Computed values

At the PBEsol level, FePtPd3Ir3 in Pmm2 (up-up-down magnetic order) shows a net moment of 0.14 μB per atom.

At the r2SCAN level, TiFeGa in I4mm (remark: doubtful) shows a net moment of 0.28 μB per atom.

At the PBEsol+SOC level, CrPd8 in I4/mmm (ferromagnetic (110) planes stacked antiferromagnetically) shows a net moment of 0.00 μB per atom.

According to r2SCAN, Sr2Fe2OSe2F2 in I4/mmm (ferromagnetic order) has a net moment of 0.89 μB per atom.

At the HISS level, Nb2MnFeIr2Al2 in P-4m2 (remark: doubtful: the cells may be in different spin or electronic states, so their differences needn't come from the stated change) shows a net moment of 0.12 μB per atom.

At the r2SCAN level, Rb2CuMnCl6 in P-3m1 (remark: doubtful) shows a net moment of 0.55 μB per atom.

According to r2SCAN, Mn2CuIn in F-43m has a net moment of 0.05 μB per atom.

According to TASK, Pt2CoAl2 in I4/mmm has a net moment of 0.42 μB per atom.

According to LDA, IrNi3Cu4 in I4/mmm (at a pressure of 15 GPa) has a net moment of 0.13 μB per atom.

At the r2SCAN+rVV10 level, W3MnSe8 in R-3m shows a net moment of 0.17 μB per atom.

At the LDA (VWN) level, Eu2AuGe in Fm-3m shows a net moment of 3.37 μB per atom.

According to WC, Hf4Fe3Pt in Pmmm has a net moment of 0.21 μB per atom.

According to HSE12, TiHf2VO8 in C222 (under biaxial strain of +2% in the (100) plane, other dimensions fixed) has a net moment of 0.08 μB per atom.

According to HISS, TaRuCoGa in F-43m (+2% biaxial strain parallel to (111)) has a net moment of 0.25 μB per atom.

According to PBEsol, HgCoC4N4Se4 in I-4 (remark: doubtful: it relaxed to a cell whose proportions differ from the given one's by over 8%) has a net moment of 0.21 μB per atom.

According to rMS-RPBEl, Fe3CoAl4 in P4/mmm (at 4 GPa) has a net moment of 0.22 μB per atom.

At the LDA (VWN) level, MnPd5Bi in P4/mmm (parallel (FM) spin order) shows a net moment of 0.63 μB per atom.

According to r2SCAN, Zr2Mo2CrC5 in R3m (uniaxial strain ∥ [0001]: +2%) has a net moment of 0.21 μB per atom.

According to rev-vdW-DF2, W2VS4Se2 in P3m1 (ferromagnetic (0001) planes stacked antiferromagnetically) has a net moment of 0.00 μB per atom.

According to PBEsol, MnCoGe in I4mm has a net moment of 0.96 μB per atom. Experimentally, MnCoGe (Pnma) has a saturation moment per atom of 1.29 μB (polycrystal, 2 K, magnetometry to 7 T).

At the PBEsol level, BaCo2Si in Pmmn shows a net moment of 0.42 μB per atom.

According to TASK, KPrS2 in R-3m has a net moment of 0.50 μB per atom.

At the PBEsol level, ZrTaFe2Ir2Ga2 in P-4m2 shows a net moment of 0.13 μB per atom.

According to OFR2, UPt2In in I4/mmm (+2% biaxial strain parallel to (001)) has a net moment of 0.00 μB per atom.